First-principles data

Within G0W0@r2SCAN, with spin-orbit coupling where it matters, averaged at 300 K, over all directions, RbVO3 (space group Pbcm) is found to have a G₀W₀ mean hole effective mass m_h* of 6.58 m0.

BaHo₂NiO₅ (space group #71) was studied in r2SCAN+U (remark: 4f moments left out), where its net magnetization equals 0.00 Bohr magnetons per atom.

Within AMSET without the carriers' screening of phonons (r2SCAN's bands fitted to HSE06's, with spin-orbit coupling), pyrite-type CdSe₂ is found to have a μ_h (AMSET, 600 K) of 21 cm² V⁻¹ s⁻¹, a (S²σ)_max for hole doping (AMSET, T = 600 K) of 21.0 μW/(cm K²), an AMSET thermopower at 600 K for 10¹⁹ cm⁻³ hole doping of 430 uV/K, a ZT_max (p-type, T = 600 K, κ_ph assumed) of 0.75, a hole mobility μ_h at 600 K along the second-highest-mobility axis (AMSET) of 21 cm² V⁻¹ s⁻¹ and a polar optical phonon scattering rate of holes in the pure crystal at 600 K of 167.8 per ps.

Within AMSET without the carriers' screening of phonons (r2SCAN's bands fitted to HSE06's, with spin-orbit coupling), K₃SiTe₃ (space group #12) is found to have an electron mobility at 300 K (AMSET) of 15 cm² V⁻¹ s⁻¹, a maximum n-type power factor at 300 K (AMSET) of 2.2 μW/(cm K²), a thermoelectric power from AMSET for 10¹⁹ electrons/cm³ at 300 K of -280 uV/K, a zT_max (n-type, 300 K, assumed κ_lat) of 0.06, an AMSET electron mobility along the second-best axis at 300 K of 12 cm² V⁻¹ s⁻¹ and a polar optical phonon scattering rate of electrons in the pure crystal at 300 K of 195.3 per ps.

Within r²SCAN, Hf₄AlP (space group #97) is found to have a net magnetization of 0.00 Bohr magnetons per atom.

Ba₃ZnTa₂O₉ (space group #164) was studied in r²SCAN (remark: without LO-TO splitting), where its highest Γ-point phonon frequency equals 811 cm-1. Experimentally, Ba3ZnTa2O9 (P-3m1) has a highest zone-centre phonon of 806 cm⁻¹ (polycrystal, Raman).

Within vdW-DF-cx, YPSe₄ (space group #2) is found to have a ρ of 4.62 g/cm3 and an energy above the convex hull of competing phases of 32 meV per atom.

Within HSE, Tl₂CdGeS₄ (space group #121) is found to have a formation energy of -0.52 eV atom⁻¹.

Within r²SCAN, the (11-23) surface of Hf₆ON (space group #148) is found to have a work function φ of 3.90 eV.

Y₂GaS (space group #63) was studied in r²SCAN (remark: without scattering by electrons; metallic, and in good metals electrons carry most of the heat; the lattice part leaves out scattering by electrons, so may be too high), where its κ_L along a at 300 K (BTE, r2SCAN) equals 12.10 W/m-K, its lattice thermal conductivity along the b axis at 300 K (BTE, r2SCAN) equals 6.12 W/m-K, its κ_L,c(300 K) from DFT (r2SCAN) + phonon BTE equals 15.02 W/m-K, its Tr(κ_L)/3 of the isotopically pure material at 300 K (BTE, r2SCAN functional) equals 11.27 W/m-K and its κ_L along the highest-κ direction at 300 K (r2SCAN, BTE) equals 15.02 W/m-K.

Within Boltzmann equation in r2SCAN, with Cs's mass set to 39, CsHoZnTe3 (space group Cmcm) (temperature: 300, mass of: Cs, mass: 39.0) is found to have an average lattice thermal conductivity at 300 K (BTE, r2SCAN) with the atomic mass of one element changed of 1.24 W/m-K, a phonon thermal conductivity κ_ph in the highest-κ direction at 300 K, from the Boltzmann equation with r2SCAN and a modified mass for one element of 1.97 W/m-K, a lattice thermal conductivity along the least conductive direction at 300 K (BTE, r2SCAN, one element's atomic mass modified) of 0.36 W/m-K, a ratio of κ_ph along the most conductive direction to that along the least conductive at 300 K with one element assigned a different mass (Boltzmann transport, r²SCAN meta-GGA) of 5.51, an isotopically pure average lattice thermal conductivity at 300 K (r2SCAN, BTE, one element's mass changed) of 1.25 W/m-K and an average frequency-normalised phonon broadening at 300 K from Boltzmann transport in r2SCAN with a modified mass for one element of 2.39 %.

Within TASK, Sc₂SnTe₄ (space group #62) is found to have a calculated TASK lowest direct band gap minus fundamental band gap of 0.21 eV.

Hf2Mn3Ni (space group P63/mmc) was studied in r²SCAN, where its net magnetization equals 1.31 Bohr magnetons per atom.

Ba₃Pt₂Zn₃ (space group #63) was studied in r²SCAN, where its formation energy equals -0.60 eV atom⁻¹.

pseudowollastonite-type SrGeO3 (space group C2/c) was studied in r2SCAN with independent particles and HSE06's gap, where its V_d equals 50.2, its variation of the optical absorption onset with polarisation equals 0.32 eV, its independent-particle electronic dielectric constant equals 2.81, its maximum theoretical power conversion efficiency (PCE) of a solar absorber layer 500 nm thick equals 0.0 % and its optical absorption coefficient α at 589 nm equals 0.00 per μm.

B4 MgSe was studied in r²SCAN, where its net magnetization equals 0.00 Bohr magnetons per atom.

LiSr2Ge (space group R3m) was studied in r2SCAN, with independent particles, where its imaginary part of the film's refractive index at 365 nm equals 1.69 and its n_film(365 nm) equals 1.44.

Within r2SCAN+rVV10 with independent particles and HSE06's gap, where absorption reaches 1 per μm, NiMnIn2O6 (space group P21/c) (remark: by direct transitions alone, 0.12 eV above the indirect gap) is found to have a photon energy at α = 1 × 10⁴ cm⁻¹ of 3.27 eV.

Ta₆Nb₅Rh (space group #71) was studied in r2SCAN, from the optical spectrum, where its Drude plasma frequency equals 6.04 eV.

BaMg₂S₃ (space group #71) was studied in r2SCAN+rVV10, where its bulk modulus B equals 60 GPa.

Within Boltzmann equation in r2SCAN, ordered Hg₀.₂Cd₀.₈S (space group #160) is found to have a relative coherence contribution to the lattice thermal conductivity at 300 K (BTE, r2SCAN) of 4.63 %, a κ_L,max/κ_L,min (r2SCAN, 300 K) of 2.22, a lowest directional κ_L at 300 K (r2SCAN) of 1.42 W/m-K, an average frequency-normalised phonon broadening at 300 K at the r2SCAN level of 2.7 % and an average κ_L at 300 K (BTE, r2SCAN) of 2.59 W/m-K.

Within HSE06, on the structure from r2SCAN, of the electrons alone, at long wavelengths, Gd3InO6 (space group R-3) is found to have a birefringence at the HSE06 level of 0.026 and a HSE06 refractive index of 1.938.

Within anisotropic Eliashberg theory in r2SCAN, Ca₂ZrN₂ (space group #164) is found to have an anisotropic Eliashberg Tc with the r2SCAN functional (incl. SOC correction, if any) of 0.0 K.

Ti₅C₄N (space group #166) was studied in r²SCAN, where its volume per atom equals 10.0 Å³/atom.